Calculated properties

Calculations on Sr2MgIn3 (Cm) with OFR2 yield a density of electronic states g(E) within roughly 0.2 eV on either side of the Fermi level of 0.403 states/eV per atom. Calculations on Au3SbSe4 (I-42m) with r²SCAN yield a density of electronic states g(E) within roughly 0.2 eV on either side of the Fermi level of 0.364 states/eV per atom. With r²SCAN, we obtain for AlGa$_{3}$N$_{3}$P (R3m) (+1% equibiaxial strain in (0001)) a total energy per atom referenced to zero strain of 2.906 meV/atom and a mean in-plane stress σ$_{∥}$ (positive = tensile) of 3.573 GPa. With GGA-PBEsol, we obtain for Rb$_{6}$OTe$_{2}$ (Fm-3m) a static dielectric constant ε$_{0}$ of 10.0. Calculations on TiYC (P4/nmm) with MACE-MPA-0 (machine-learned potential) yield an elastic constant C$_{44}$ of 52.31 GPa, a Hill-averaged Poisson ratio of 0.253, a longitudinal acoustic velocity (polycrystalline average) of 5.598 km s⁻¹, an isotropic aggregate V$_{S}$ of 3.220 km s⁻¹ and an elastic Debye temperature θ$_{D}$ of 410.8 K. Calculations on SrTe$_{3}$ (P4/mbm) with r²SCAN (remark: doubtful: the cell's symmetry or starting geometry may have kept it from a lower structure) yield an average electron effective mass of 0.20 mₑ. Experiment gives RuAl (Pm-3m) a formation enthalpy of -124.1 kJ/mol (powder, direct synthesis calorimetry). Calculations on ruthenium monoaluminide (I4$_{1}$/amd) with r²SCAN+SOC yield a heat of formation of -0.37 eV atom⁻¹. With HSEsol, we obtain for AlMn$_{2}$Ge (I4mm) (uniaxial ε_[110] = +2%, ε$_{⊥}$ = 0) a mean magnitude of the group velocity on the Fermi surface of 3.706 10⁵ m/s, a total energy per atom referenced to zero strain of 5.442 meV/atom and an axial stress under uniaxial loading (tensile positive) of 6.694 GPa. With optPBE-vdW, we obtain for PbNi2Sn2O7 (I4/mmm) (remark: not the ground state) a cell volume per atom of 12.5 Å³ per atom. With GGA-PBEsol, we obtain for SrGa2O4 (C2) a heat of formation of -2.27 eV atom⁻¹. With SevenNet-0 (machine-learned potential), we obtain for Ga$_{2}$InB$_{2}$Sb$_{5}$ (R3m) (at 1.5 GPa) (remark: doubtful: it relaxed to a cell whose proportions differ from the given one's by over 8%) a lowest zone-centre optic mode frequency (negative when imaginary) of 18.72 cm⁻¹. Calculations on AuZr$_{3}$ (Pm-3n) (constrained to the Ti$_{3}$Au lattice) with WC yield a density of electronic states g(E) within roughly 0.2 eV on either side of the Fermi level of 0.889 states/eV per atom. With GGA-PBEsol, we obtain for Al$_{5}$Zn$_{3}$ (R-3m) (remark: doubtful) a density of electronic states g(E) within roughly 0.2 eV on either side of the Fermi level of 0.388 states/eV per atom. Experiment gives unstrained AlAsO4 (P3121) a volume of 13.68 Å³/atom (diffraction). With r²SCAN, we obtain for aluminium arsenate (I-4) (+1% equibiaxial strain in (001)) a cell volume per atom of 16.6 Å³ per atom. Measurements on Sr2SiO4 (phase not stated) find a density of 4.5 g/cm³. Calculations on distrontium silicate (I4/mmm) with r²SCAN yield a mass density of 5.263 g/cm3, an average nearest-neighbor distance of 2.031 Å, an a-axis length of 3.709 Å, a c-axis lattice parameter of 12.26 Å and a mean bond length between the Sr site and its 9 nearest neighbours of 2.591 Å. With GGA-PBEsol, we obtain for Al3N2P (Imm2) an elastic Debye temperature θ$_{D}$ of 724.4 K.